DFT results

| Crystal | Space group | System | measured | Theory | Mean atomic volume [Å3/atom] |
|---|---|---|---|---|---|
| CsRb2MnO4 | I-42m | at 0.5 GPa | - | HSE06 | 21.5 |
| CH8N4O4S | P-1 | at 2 GPa | - | PET-OMat-S+D3(BJ) (machine-learned potential) | 8.0 |
| CaO3Zn2 | I-4m2 | - | - | PBEsol | 13.4 |
| IrPtW2 | Pmmm | - | - | r2SCAN-L | 15.4 |
| AsW | P4/nmm | - | - | rVV10 | 16.8 |
| FeNb3Zr | R3m | - | - | PBEsol | 16.5 |
| pyrochlore-type indium pyrosilicate | - | under 5 GPa | In2Si2O7 (C2/m) at ambient pressure: volume = 11.89 Å³/atom (300 K, diffraction) | HSE06 | 9.3 |
| LaN2 | Fm-3m | - | - | LDA | 15.5 |
| ordered AgTe0.5S0.5 | Cmc2_1 | - | - | MACE-MPA-0 (machine-learned potential) | 25.8 |
| Ni6SiV | P4/mmm | under uniaxial strain of -1.6% in the [100] direction | - | MACE-MPA-0 (machine-learned potential) | 11.0 |
| orthorhombic Ni3Ta | - | - | volume = 12.34 Å³/atom (diffraction) | EAM (force field) | 11.9 |
| Pb3SnSeTe3 | R3m | - | - | PBEsol | 31.5 |
| Ni7W6 | R-3m | - | - | r2SCAN | 12.7 |
| B1 plutonium antimonide | - | biaxial ε_∥ = +2.25%, (001) plane | unstrained PuSb (Fm-3m): volume = 30.15 Å³/atom (diffraction) | LDA | 29.5 |
| ZnSe | P42/mnm | - | ZnSe (F-43m): volume = 22.76 Å³/atom (diffraction) | MACE-MPA-0 (machine-learned potential) | 25.0 |
| Ga2VZn | I-4m2 | under uniaxial strain of -1.2% in the [001] direction | - | vdW-DF3-opt2 | 14.2 |